Simulation summary

formula, space group, case, measured, functional, remark, result
orthorhombic Pb₃SnS₂Se₂, Pmm2, "neutral sulfur monovacancy (V_{S}) (site 1 of 2), 32-atom supercell, elemental reference states", -, DFT (PBEsol), -, formation energy 2.02 eV
hexagonal Hf₂MnCo₃, P6₃/mmc, "molybdenum-on-hafnium substitution (Mo_{Hf}), sublattice concentration 1/12", -, DFT (r2SCAN), "not the ground state; doubtful: the run may have ended in a false, metastable or unconverged electronic or spin state", net spin moment of the cell 34.2 μB
(100)-oriented orthorhombic SiSn surface, Pmna, "6.3 Å slab, dangling bonds saturated with H", -, DFT (r2SCAN), -, surface energy relative to the bulk and H2 molecules 0.197 J/m²
trigonal ZrNi₈Zn₃, P3m1, -, -, HISS, -, density of states within about 0.4 eV of the Fermi level 0.495 states/eV per atom
tetragonal Pt₅ZnAs, P4/mmm, "neutral antisite zinc on the arsenic sublattice (Zn_{As}), 28-atom supercell, elemental reference states", -, r²SCAN+D3(BJ)+SOC, doubtful: it includes the strain energy of another functional's geometry, formation energy 0.76 eV
Cs2MgCl4, I4/mmm, -, Cs2MgCl4 (Pnma): volume = 34.72 Å³/atom (diffraction), MS1, -, volume 32.4 Å³/atom
Ba2Pd3AuSn4, P-4m2, "neutral B interstitial, 30-atom cell", -, DFT (r2SCAN), -, density of states within about 0.4 eV of the Fermi level 0.475 states/eV per atom
tetragonal Ca₃Pt₄Ga₄, I-42m, "mercury-on-gallium substitution (Hg_{Ga}), sublattice concentration 1/12", -, r²SCAN+SOC, -, density of states within about 0.4 eV of the Fermi level 0.347 states/eV per atom
orthorhombic MgSiN₂, Pna2₁, "beryllium-on-magnesium substitution (Be_{Mg}), sublattice concentration 1/8", -, r²SCAN+rVV10, doubtful: the cell isn't fully relaxed, substitution energy 0.59 eV
CsRbTe3, Cc, "Sb substituting for Te (5-fold site), 1 in 18", -, DFT (PBEsol), -, lattice constant a 8.428 Å; lattice constant b 11.74 Å; lattice constant c 8.294 Å; mean distance from the doped site to its 2 nearest neighbours 2.802 Å; change in volume per atom 0.551 %
orthorhombic Ta₄MoWCo₁₀, Fmmm, -, -, PET-OMat-S (machine-learned potential), -, formation energy -0.13 eV/atom
(101)-oriented tetragonal Sc₅Zn₄Al surface, P4/mmm, d_slab = 6.5 Å, -, DFT (r2SCAN), -, mean distance to the nearest neighbour 2.807 Å; distance between the film's outermost nuclei 5.874 Å; shortest distance between two atoms 2.732 Å
Ba₅ZnIn₂, -, "(010) slab, thickness ≈ 7 Å, indices referred to the ordered cell, La substituted for the outermost Ba", -, hybrid DFT (HSE06), -, work function 2.53 eV
Pt2NiAg, P4/mmm, -, -, MACE-MPA-0 (machine-learned potential), -, lowest optical phonon at the zone centre (negative if imaginary) 68.45 cm⁻¹
tetragonal Ca₄MgAg, P4/mmm, -, -, hybrid DFT (HSE06), -, bulk modulus 23 GPa
(010)-oriented orthorhombic FeIr₃Zn₂ surface, Cmmm, d_slab = 19.0 Å, -, hybrid DFT (HSE06), -, calculated band gap 0.00 eV